Crystal  Symmetry  System  measured  Functional  Remark  Result
Y2Fe17C2  C2/m  (110) surface, slab: large  -  learned potential, on a structure that it relaxed and DFT didn't  -  carbon adsorption energy predicted by a machine-learning interatomic potential on a structure optimised by the potential rather than by DFT 0.76 eV; oxygen adsorption energy predicted by a machine-learning interatomic potential on a structure optimised by the potential rather than by DFT -1.77 eV; adsorption energy of C relative to that of O from a machine-learned potential, on a structure relaxed with that potential rather than DFT 2.53 eV
HfZrCN  #160  -  -  r²SCAN  -  rigidity modulus 189 GPa; modulus of elasticity 455 GPa
La4SI5  C2/m  -  -  r²SCAN+rVV10  -  theoretical electronic band gap 0.0 eV
V5Cr3  P4/mmm  -  -  r²SCAN  -  atomic volume 13 Å³ per atom
Sc$_{2}$MgSi$_{2}$  #127  -  -  r²SCAN  -  rigidity modulus 71 GPa; modulus of elasticity 169 GPa
Mo$_{5}$B$_{3}$ (213)  #140  -  -  the study of adsorption in HSE06 (starting from r²SCAN's structures)  -  DFT-HSE06 adsorption energy of atomic hydrogen -1.174 eV
Ta$_{4}$Ni$_{3}$ (10-13)  #191  spin-restricted  -  r²SCAN  -  E$_{surf}$ 2.6 J/m^2
Ta$_{2}$W$_{5}$  #166  -  -  LDA  -  atomic volume 16 Å³ per atom
Ba3Sn2O7  I4/mmm  -  -  the study of doping limits (r²SCAN, against HSE06's band edges)  -  n-type doping limit (E$_{CBM}$ − E$_{F}$) -0.644 eV; p-type doping limit relative to the valence band maximum 0.94 eV
BaCu$_{4}$As$_{2}$ (10-14)  #166  -  -  r²SCAN  -  E$_{surf}$ 0.7 J/m^2
USn3  Pm-3m  (111) surface  -  r²SCAN  -  non-dissociative H$_{2}$O adsorption energy with the r2SCAN functional -0.79 eV
Li$_{2}$Sr$_{2}$HfSe$_{5}$  #12  -  -  r²SCAN  -  net magnetization 0.0 μB/atom
BaNbO$_{2}$N  #123  -  -  r²SCAN+rVV10  -  bulk modulus K 196 GPa
Lu2O3  Ia-3  no spin  Lu2O3 (Ia-3): density 9.42 g/cm³ (theoretical density)  r²SCAN  -  ρ 9.51 g/cm^3; atomisation energy per atom 7.30 eV atom⁻¹
Ni$_{21}$Ga$_{2}$B$_{6}$  #225  -  -  r²SCAN  -  max. atomic moment 0.69 Bohr magnetons; net magnetization 0.08 T; Fermi-level spin polarization magnitude 33 %; energy by which FM order is favored over the best competing order 18 meV per magnetic atom
Pb$_{2}$InI$_{5}$ (211)  #140  -  -  r²SCAN+rVV10  -  E$_{surf}$ 0.3 J/m^2
Ba$_{2}$UO$_{3}$N  #71  -  -  HSE06  -  theoretical electronic band gap 3.2 eV
ScNbFe4  F-43m  -  -  r²SCAN  -  bulk modulus K 136 GPa
FeTh5Se4  C2/m  no spin  -  r²SCAN  -  ρ 9.66 g/cm^3; atomisation energy per atom 5.84 eV atom⁻¹; electronic DOS g(E$_{F}$) 0.748 per eV per atom
HgSb$_{2}$  #164  -  -  r²SCAN+rVV10  -  bulk modulus K 33 GPa
inverse spinel diiron nickel tetraoxide  #74  -  NiFe2O4 (Fd-3m): density 5.38 g/cm³ (theoretical (fully dense) density)  r²SCAN+U  -  ρ 5.34 g/cm^3; E$_{hull}$ (compound itself excluded from the hull) -29 meV per atom
1T-MoS2  P-3m1  -  MoS2 (P63/mmc): bulk modulus 53.4 GPa (powder, energy-dispersive synchrotron XRD in a diamond anvil cell)  r²SCAN+D4  -  bulk modulus K 49 GPa
MnCoGe  #186  -  -  r²SCAN  -  formation enthalpy -0.2 eV atom⁻¹
cubic antiperovskite Sr$_{3}$AsN  -  -  -  r²SCAN+rVV10  -  formation enthalpy -1.1 eV atom⁻¹
ErBi$_{3}$O$_{6}$ (11-20)  #148  -  -  r²SCAN  4f levels left out  ionization potential (IP) 4.8 eV
Zr$_{3}$OsO  #63  -  -  r²SCAN  -  formation enthalpy -1.4 eV atom⁻¹
Li15Pb4  I-43d  -  -  r²SCAN  -  rigidity modulus 15 GPa; modulus of elasticity 38 GPa
Sc$_{16}$Cu$_{32}$Ga$_{15}$P  #229  -  -  r²SCAN  -  rigidity modulus 38 GPa; modulus of elasticity 104 GPa
Lu$_{5}$S$_{2}$  #15  -  -  r²SCAN  -  bulk modulus K 66 GPa
ZrNbC$_{2}$  #166  -  -  r²SCAN  -  direction-averaged CLTE at room temperature (full QHA with r2SCAN) 6.3 ppm/°C; fraction of the positive contribution to thermal expansion canceled by modes with negative Grüneisen parameters at room temperature (r2SCAN) 0.00 %
Nd$_{2}$Ni$_{12}$P$_{7}$ (10-10)  #174  spin-restricted  -  r²SCAN  -  E$_{surf}$ 1.3 J/m^2
CsSb$_{2}$S$_{4}$ (10-1)  #2  -  -  r²SCAN+rVV10  -  E$_{surf}$ 0.2 J/m^2